Calculated properties

formula & symmetry & experiment & method & volume [Å³/atom] \\
\hline
K2SnNb3O8F & Cm & - & r2SCAN meta-GGA & 13.3 \\
orthorhombic GaSeCl & Pnnm, orthorhombic & - & HSE06+D3 & 24.5 \\
trigonal Zr$_{2}$O & P$\bar{3}$m1, trigonal & - & r2SCAN meta-GGA & 16.1 \\
orthorhombic CsInSb$_{4}$ & Pnma, orthorhombic & - & r2SCAN+rVV10 & 37.8 \\
InBi3 & P4/nmm & - & r2SCAN+rVV10 & 34.7 \\
triclinic LaLu(BO$_{3}$)$_{2}$ & P$\bar{1}$, triclinic & - & r2SCAN meta-GGA & 11.9 \\
trigonal Sn$_{2}$Sb$_{2}$Se$_{5}$ & P$\bar{3}$m1, trigonal & - & r2SCAN meta-GGA & 27.9 \\
cubic Ba$_{8}$Mg$_{3}$RuW$_{4}$O$_{24}$ & Pm$\bar{3}$m, cubic & - & r2SCAN+U & 13.3 \\
AlTi4N5 & R-3m & - & r2SCAN meta-GGA & 9.3 \\
rhombohedral Po$_{2}$Te$_{3}$ & R$\bar{3}$m, rhombohedral & - & DFT (PBEsol) & 33.0 \\
AuAlS2 & I-42d & - & r2SCAN meta-GGA & 20.8 \\
rhombohedral K$_{2}$Ba$_{2}$Te$_{3}$ & R$\bar{3}$m, rhombohedral & - & r2SCAN+rVV10 & 40.5 \\
cubic AlTa$_{4}$Se$_{8}$ & F$\bar{4}$3m, cubic & - & r2SCAN+rVV10 & 21.6 \\
monoclinic CsGa$_{6}$Sb$_{7}$ & P2$_{1}$, monoclinic & - & r2SCAN+rVV10 & 31.1 \\
rhombohedral Rb$_{8}$In$_{27}$Sb$_{19}$ & R3, rhombohedral & - & r2SCAN+rVV10 & 34.5 \\
CdIn3SnP5 & C2221 & - & r2SCAN+rVV10 & 25.4 \\
MgCuSn & F-43m & volume 20.09 Å³/atom (diffraction) & r2SCAN meta-GGA & 19.6 \\
tetragonal Re$_{2}$CoGaGe$_{4}$ & P$\bar{4}$n2, tetragonal & - & r2SCAN meta-GGA & 15.1 \\
tetragonal Y$_{2}$Rh & I4/mmm, tetragonal & - & r2SCAN meta-GGA & 25.4 \\
tetragonal tristrontium silicate & P4/ncc, tetragonal & volume 14.44 Å³/atom (diffraction) & r2SCAN0 & 14.3 \\
Fe2Pd & P4/nmm & - & r2SCAN meta-GGA & 13.0 \\
monoclinic Hg$_{3}$As$_{4}$O$_{8}$ & P2$_{1}$/c, monoclinic & - & r2SCAN+rVV10 & 16.9 \\
rhombohedral Ag$_{2}$Sn$_{2}$Te$_{3}$ & R$\bar{3}$m, rhombohedral & - & r2SCAN+rVV10 & 28.5 \\
orthorhombic Sr$_{2}$PtAs$_{2}$ & Cmc2$_{1}$, orthorhombic & - & r2SCAN+rVV10 & 25.3 \\
chalcopyrite zinc tin arsenide & - & volume 25.04 Å³/atom (diffraction) & HSE06+D3 & 24.4 \\
cubic Ag$_{3}$NbSe$_{4}$ & P$\bar{4}$3m, cubic & - & r2SCAN+rVV10 & 28.7 \\
orthorhombic scandium(III) sulfide & Fddd, orthorhombic & - & r2SCAN+rVV10 & 21.1 \\
tetragonal HgZn$_{2}$BeSe$_{4}$ & I$\bar{4}$, tetragonal & - & r2SCAN meta-GGA & 22.6 \\
CdZn3Ni4Pd2Pt2O16 & C2 & - & r2SCAN+U & 11.2 \\
Ag2NbMo2Te6 & C2/m & - & r2SCAN+rVV10 & 24.0 \\
BaBi4Ti2Sn2O15 & Cmc21 & - & r2SCAN meta-GGA & 13.7 \\
Na2BaGa2O2N2 & P42/m & - & r2SCAN meta-GGA & 14.1 \\